DFT results

monoclinic ZrNF (#14) | r2SCANh | computed energy gap 3.27 eV
tetragonal CsPbBrCl₂ (#123) | HSE | computed energy gap 2.29 eV; vs observed: CsPbBrCl2 (alloy, Pnma): band gap = 2.88 eV
monoclinic TlNO₂ (#15) | G0W0 with spin-orbit coupling | computed energy gap 4.56 eV
tetragonal NaAgSe (#131) | r²SCAN | computed energy gap 0.23 eV
hexagonal Li₄HgAs₂ (#194) | HSE | computed energy gap 0.91 eV
orthorhombic HgIBr (#36) | HSE | computed energy gap 2.96 eV; vs observed: HgIBr (alloy, Cmc21): band gap = 2.7 eV (approximate absorption edge from UV-vis diffuse reflectance)
monoclinic TiTeI (#12) | r2SCAN+rVV10 | computed energy gap 0.00 eV
rhombohedral ZnFe₄GaO₈ (#160) | r2SCAN+U | computed energy gap 0.50 eV